DFT results

Within HSE, monoclinic TiMgNd2O6 (space group P2_1/m) (remark: 4f levels left out) is found to have a calculated least direct gap of 4.66 eV.

Within HSE06+D3, trigonal Cu4TeI2 (space group P-3m1) is found to have a calculated least direct gap of 1.60 eV, a density of 6.77 g/cm³ and an energy above competing phases of 50 meV/atom.

Ba2YGaTe5 (space group Cmc21) was studied in HSE, where its calculated least direct gap equals 1.09 eV. Measurements on it find a band gap of 1.08 eV (powder, diffuse reflectance).

rhombohedral Sc2CaSe4 (space group R-3m) was studied in HSE06+D3, where its calculated least direct gap equals 2.98 eV, its density equals 4.53 g/cm³ and its energy above competing phases equals 74 meV/atom.

rhombohedral Nb2CuNaS4 (space group R-3m) was studied in r²SCAN, where its calculated least direct gap equals 1.29 eV.

Within HSE, Sm2O3 (space group R-3c) (remark: 4f levels left out) is found to have a calculated least direct gap of 5.86 eV. When Sm2O3 (cubic, Ia-3) is measured, the band gap is 5.0 eV.

orthorhombic GaRbH2 (space group Pnma) was studied in HSE, where its calculated least direct gap equals 1.92 eV.

Within HSE, triclinic PbRb4O4 (space group P-1) is found to have a calculated least direct gap of 3.15 eV.

Within HSE, tetragonal GeNCl (space group P4/nmm) is found to have a calculated least direct gap of 1.97 eV.

Within HSE, orthorhombic MgCa2Sb2 (space group Pnma) is found to have a calculated least direct gap of 0.83 eV.

Within HSE, hexagonal Zr2N2Se (space group P6_3/mmc) is found to have a calculated least direct gap of 2.51 eV.

Within HSE, orthorhombic In3LuBa2O8 (space group Pmc2_1) is found to have a calculated least direct gap of 3.77 eV.

Within HSE, α-SrCN2 is found to have a calculated least direct gap of 5.56 eV.

Within HSE, rhombohedral AgLiF6 (space group R-3) is found to have a calculated least direct gap of 3.36 eV.

hexagonal LaBr3 was studied in HSE, where its calculated least direct gap equals 4.65 eV. Experimentally, it has a band gap of 5.3 eV.

ferroelectric NaNO2 was studied in HSE, where its calculated least direct gap equals 4.59 eV. As measured, it has an optical gap of 3.14 eV (293 K).

Within HSE, orthorhombic AlSbO4 (space group P2_12_12) is found to have a calculated least direct gap of 4.03 eV.

Within HSE, NaOH (space group Cmc21) is found to have a calculated least direct gap of 5.64 eV.

Within HSE, B1 CrN is found to have a calculated least direct gap of 1.88 eV and a density of 6.17 g/cm³. Experiment gives it a density of 6.1 g/cm³ (NaCl type, X-ray density, X-ray powder diffraction).

rhombohedral NbGaN2 (space group R3m) was studied in HSE06+D3, where its calculated least direct gap equals 1.88 eV, its density equals 7.42 g/cm³ and its energy above competing phases equals 323 meV/atom.

hexagonal ordered Cs0.5Li0.5YO2 (space group P6_3/mmc) was studied in r²SCAN, where its calculated least direct gap equals 4.08 eV.

Within r2SCAN+rVV10, cubic ThTeS (space group P2_13) is found to have a calculated least direct gap of 2.50 eV.

monoclinic BiBr3 (space group C2/m) was studied in optB86b-vdW, where its calculated least direct gap equals 2.63 eV.

tetragonal Ga2TeSe2 (space group I4_1md) was studied in HSE06+D3, where its calculated least direct gap equals 2.62 eV, its density equals 5.21 g/cm³ and its energy above competing phases equals 5 meV/atom.